First-principles data

Compound & Symmetry & System & measured & Method & Remark & Result \\
\hline
rhombohedral InSbSe$_2$Te & R3m & - & - & LDA & without LO-TO splitting & top zone-centre optical mode 189 cm-1 \\
wurtzite aluminum nitride & P6$_3$mc & uniaxial ε_[0001] = +2%, ε$_⊥$ = 0 & - & GLLB-SC & - & average electron effective mass 0.31 mₑ \\
Al2SbAs & P-4m2 & - & - & LDA & - & cell volume per atom 25.3 Å^3/atom \\
ScInO2Se & P2/m & at 10 GPa & - & AM05 & - & cell volume per atom 15.3 Å^3/atom \\
trigonal InB$_2$N$_2$P & P3m1 & - & - & MS2 & doubtful: it includes the strain energy of another functional's geometry & formation energy per atom 0.06 eV/atom \\
SiGe5P8 & Pm & - & - & HSE & - & calculated VBM–CBM gap 0.42 eV \\
tetragonal NbMo$_2$ & I4/mmm & - & - & GGA-PBE & without LO-TO splitting & top zone-centre optical mode 256 cm-1 \\
tetragonal ordered Sn$_{0.5}$Ge$_{0.5}$O & P4/nmm & (001) in-plane biaxial strain of +1.5% & - & LDA & - & lowest ω$_{opt}$(Γ) (< 0 if imaginary) 45.00 cm-1 \\
tetragonal RbPbI$_2$Br & P4/mmm & - & - & r²SCAN & - & calculated VBM–CBM gap 1.57 eV \\
hcp ruthenium & P6$_3$/mmc & at a pressure of 2 GPa & - & LDA & - & mean density of states in a window of roughly ±0.2 eV centred on E$_F$ 0.757 states/eV per atom; ⟨v$_F$⟩ 7.086 10⁵ m/s \\
NbN & P63/mmc & on the lattice of HfN & unstrained NbN (phase not stated): band gap 0 eV (a metal, no gap) & LDA & - & calculated VBM–CBM gap 0.00 eV \\
Ti4NbN5 & R-3m & +0.8% uniaxial strain along [0001] & - & PET-OMat-S (machine-learned potential) & - & cell volume per atom 9.9 Å^3/atom \\
CoCuInSb & Pmn21 & - & - & optB88-vdW & - & mean density of states in a window of roughly ±0.2 eV centred on E$_F$ 0.651 states/eV per atom \\
tetragonal Ba$_2$ZrTiO$_6$ & P4/mmm & +1.5% shear, axes [001] and [100] & - & GGA-PBE & - & average electron effective mass 0.58 mₑ \\
tetragonal Zn$_4$GeSi$_3$N$_8$ & P-4 & (110) in-plane biaxial strain of -0.8% & - & r²SCAN & - & E(ε) − E(0) 1.973 meV atom⁻¹; direction-averaged in-plane stress σ$_{ip}$ (positive for tension) -3.562 GPa \\
CsW3O9 & P6/mmm & at 10 GPa & - & GGA-PBEsol & - & unit-cell edge length a 7.291 Å; unit-cell parameter c 3.775 Å; theoretical density 7.914 g/cc; mean nearest-neighbor separation 1.995 Å; shortest Cs nearest-neighbour distance 3.245 Å; distance from cesium to the furthest atom in its first coordination sphere 4.105 Å \\
MgZnO2 & R-3m & +2.4% uniaxial strain along [0001], other dimensions held & MgZnO2 (alloy, P63mc): band gap 4.5 eV (film) & GW (G₀W₀@PBE) & - & calculated minimum vertical band gap 4.280 eV \\
tetragonal BaO2 & I4/mmm & +1% uniaxial strain along [100] & unstrained BaO2 (I4/mmm): volume 16.52 Å³/atom (diffraction) & WC & - & cell volume per atom 16.3 Å^3/atom \\
orthorhombic Pb$_3$CdSeTe$_3$ & Pmmm & - & - & PET-OMat-S (machine-learned potential) & - & lowest ω$_{opt}$(Γ) (< 0 if imaginary) -44.69 cm-1 \\
cubic BST50 & Fm-3m & (001) in-plane biaxial strain of +3%, no out-of-plane cell relaxation & - & rigid-ion Morse (force field) & - & E(ε) − E(0) 23.18 meV atom⁻¹; direction-averaged in-plane stress σ$_{ip}$ (positive for tension) 9.151 GPa \\
CoNiIn & P3m1 & +3% biaxial strain in the (0001) plane, other dimensions held & - & GGA-PBEsol & - & mean density of states in a window of roughly ±0.2 eV centred on E$_F$ 1.101 states/eV per atom; spin polarisation near the Fermi level -52.10 %; highest spin magnetic moment among all atomic sites 1.143 μ_B; E(ε) − E(0) 25.99 meV atom⁻¹; direction-averaged in-plane stress σ$_{ip}$ (positive for tension) 9.902 GPa \\
monoclinic Ga$_3$Al$_4$P$_2$As$_5$ & Cm & - & - & GGA-PBEsol & - & unit-cell edge length a 17.29 Å; length of lattice vector b 3.968 Å; unit-cell parameter c 9.714 Å; theoretical density 4.051 g/cc; mean nearest-neighbor separation 2.411 Å; conventional-cell β 112.0 degrees \\
rokühnite (H$_4$FeO$_2$Cl$_2$) & - & - & - & GGA-PBE & - & highest spin magnetic moment among all atomic sites 3.568 μ_B \\
monoclinic Na$_3$Fe$_3$GeO$_8$ & P2/m & - & - & GGA-PBEsol & - & net magnetization 0.49 μ_B/atom \\
trigonal silicon carbide & P3m1 & - & SiC (6H, P63mc): band gap 3.0 eV (300 K) & HSE & - & calculated VBM–CBM gap 2.69 eV \\
monoclinic HgZn$_5$Te$_6$ & Cm & (100) in-plane biaxial strain of -2% & - & r²SCAN & - & cell volume per atom 28.8 Å^3/atom \\
TaMoS4 & Cm & +1.5% biaxial strain in the (100) plane & - & PBE+D3(BJ) & - & unit-cell edge length a 11.85 Å; length of lattice vector b 3.282 Å; unit-cell parameter c 5.695 Å; theoretical density 6.154 g/cc; mean nearest-neighbor separation 2.430 Å; shortest Mo nearest-neighbour distance 2.425 Å \\
K2NiF4-type strontium orthostannate & I4/mmm & (110) in-plane biaxial strain of -1.6% & - & r²SCAN & - & strain perpendicular to the (110) plane 1.282 % \\
tetragonal Ti$_2$ZrSi$_2$ & I4/mmm & - & - & GGA-PBEsol & - & formation energy per atom -0.74 eV/atom \\
MoReSe4 & - & sheet, on the lattice of MoReS4 & - & GGA-PBE & - & work function Φ 4.24 eV \\
GaAlN2 & P4/mmm & - & - & GGA-PBEsol & - & lowest ω$_{opt}$(Γ) (< 0 if imaginary) 224.2 cm-1 \\
CdHgZnS3 & P3m1 & -2% biaxial strain in the (0001) plane & - & PET-MAD-S 1.6 (machine-learned potential) & - & E(ε) − E(0) 5.814 meV atom⁻¹; direction-averaged in-plane stress σ$_{ip}$ (positive for tension) -1.995 GPa \\